* rock salt CeS: DFT-PBE a-axis length 5.688 angstrom; vs observed: a = 5.776 Å (B1)
* La10OSe14 (space group I41/acd): optB86b-vdW a-axis length 15.887 angstrom, lattice parameter c 20.983 angstrom; vs observed: a = 15.92, c = 21.065 Å (293 K, diffraction)
* HoVO4 (space group I41/amd): r2SCANh a-axis length 7.072 angstrom, lattice parameter c 6.236 angstrom; vs observed: a = 7.122, c = 6.289 Å (tetragonal zircon type, 300 K, powder XRD)
* Sr2YNbO6 (space group P21/c): HSEsol a-axis length 5.744 angstrom, unit-cell parameter b 5.831 angstrom, lattice parameter c 9.961 angstrom, unit-cell angle β 125.00 degrees
* CdP4 (space group P2_1/c): r2SCAN+D3 a-axis length 5.247 angstrom, unit-cell parameter b 5.139 angstrom, lattice parameter c 7.618 angstrom, unit-cell angle β 99.42 degrees; vs observed: a = 5.27, b = 5.19, c = 7.66 Å (X-ray diffraction, on the paper's own axes)
* CoFe2O4 (space group Imma): RPBE a-axis length 6.002 angstrom, unit-cell parameter b 5.902 angstrom, lattice parameter c 8.494 angstrom
* half-Heusler MnIrSn: DFT-HSE06 a-axis length 6.170 angstrom; vs observed: a = 6.182 Å (diffraction)
* Heusler Ni2ZrAl: BLYP a-axis length 6.203 angstrom; vs observed: a = 6.12 Å
* BaNd2ZnO5 (space group I4/mcm): r2SCANh a-axis length 6.760 angstrom, lattice parameter c 11.536 angstrom; vs observed: a = 6.763, c = 11.542 Å (300 K, neutron and synchrotron X-ray powder diffraction)
* Na7Co2O6 (space group C2/c): DFT-PBE a-axis length 14.870 angstrom, unit-cell parameter b 5.795 angstrom, lattice parameter c 10.583 angstrom, unit-cell angle β 105.00 degrees
* MgIn2S4 (space group Imma): rVV10 a-axis length 7.741 angstrom, unit-cell parameter b 7.664 angstrom, lattice parameter c 10.845 angstrom
* Mo2C (space group Pbcn): DFT-PBE a-axis length 4.744 angstrom, unit-cell parameter b 6.061 angstrom, lattice parameter c 5.222 angstrom; vs observed: a = 4.733, b = 6.029, c = 5.205 Å (orthorhombic beta phase, 300 K, Pbcn setting, powder XRD, on the paper's own axes)
* CdSb-type ZnSb: DFT-r2SCAN a-axis length 6.217 angstrom, unit-cell parameter b 7.734 angstrom, lattice parameter c 8.135 angstrom; vs observed: a = 6.162 Å (orthorhombic ZnSb, single crystal, 9 K, single-crystal XRD, on the paper's own axes)
* Co2TiGa (space group Fm-3m): DFT-PBE a-axis length 5.835 angstrom; vs observed: a = 5.848 Å (298 K)
* half-Heusler TiCoSb: DFT-r2SCAN a-axis length 5.853 angstrom; vs observed: a = 5.883 Å (C1b half-Heusler, X-ray powder diffraction)
* Cu2MnAl Heusler alloy: rev-vdW-DF2 a-axis length 5.897 angstrom; vs observed: a = 5.95 Å (L21, 298 K)
* C-type Sc2O3: vdW-DF2 a-axis length 10.018 angstrom; vs observed: a = 9.86 Å
* Li2SiO3 (space group Cmc2_1): DFT-PBEsol a-axis length 9.386 angstrom, unit-cell parameter b 5.383 angstrom; vs observed: a = 9.36, b = 5.395, c = 4.675 Å (diffraction, on the paper's own axes)
* half-Heusler HfNiSn (space group F-43m): vdW-DF-cx a-axis length 6.044 angstrom; vs observed: a = 6.08 Å (half-Heusler, synchrotron powder XRD)
* ErVO4 (space group I4_1/amd): r2SCAN0 a-axis length 7.021 angstrom, lattice parameter c 6.202 angstrom; vs observed: a = 7.103, c = 6.305 Å (zircon)
* CdMoTeO6 (space group P-421m): PBE+U a-axis length 5.346 angstrom, lattice parameter c 9.469 angstrom; vs observed: a = 5.286 Å (tetragonal)
* Hf2SnC MAX phase: DFT-PBE a-axis length 3.337 angstrom, lattice parameter c 14.553 angstrom; vs observed: a = 3.321, c = 14.37 Å (211 MAX phase, hexagonal, powder, 300 K, energy-dispersive synchrotron XRD)
* Co2SiO4 (space group Pnma): DFT-PBE a-axis length 10.194 angstrom, unit-cell parameter b 5.993 angstrom, lattice parameter c 4.853 angstrom; vs observed: a = 10.286, b = 5.987, c = 4.779 Å (2 K, diffraction, on the paper's own axes)
* alpha-MgH2: BLYP a-axis length 4.552 angstrom, lattice parameter c 3.002 angstrom; vs observed: a = 4.517, c = 3.02 Å (tetragonal)
* Li2ZnGe (space group F-43m): r2SCAN+D3 a-axis length 6.033 angstrom; vs observed: a = 6.123 Å (cubic, single crystal, 298 K, single-crystal X-ray diffraction)
* La4Cu6MnS10 (space group P-1): rVV10 a-axis length 6.650 angstrom, unit-cell parameter b 7.375 angstrom, lattice parameter c 8.912 angstrom, angle between the b and c axes 83.46 degrees, unit-cell angle β 74.46 degrees, unit cell angle ∠(a, b) 89.75 degrees
* TlAsS2 (space group P21/c): RPBE (remark: it relaxed far from the starting structure) a-axis length 6.759 angstrom, unit-cell parameter b 12.055 angstrom, lattice parameter c 15.883 angstrom, unit-cell angle β 111.72 degrees
* Ag2VI3O11 (space group Pbca): r2SCAN+rVV10 a-axis length 7.051 angstrom, unit-cell parameter b 34.616 angstrom, lattice parameter c 7.718 angstrom
* monoclinic B2S3 (space group P2_1/c): RPBE (remark: it relaxed far from the starting structure) a-axis length 5.796 angstrom, unit-cell parameter b 11.028 angstrom, lattice parameter c 21.152 angstrom, unit-cell angle β 81.14 degrees
* Cr3Si (space group Pm-3n): DFT-PBEsol a-axis length 4.467 angstrom; vs observed: a = 4.555 Å (A15)
* portlandite Ca(OH)2: DFT (LDA) a-axis length 3.498 angstrom, lattice parameter c 4.617 angstrom; vs observed: a = 3.593, c = 4.918 Å (hexagonal, powder, phase in biochar gasified at 600 C, XRD Rietveld refinement)
* orthorhombic K2SO4: SCAN a-axis length 7.423 angstrom, unit-cell parameter b 5.702 angstrom, lattice parameter c 9.978 angstrom; vs observed: a = 7.476, b = 5.763, c = 10.071 Å (diffraction, on the paper's own axes)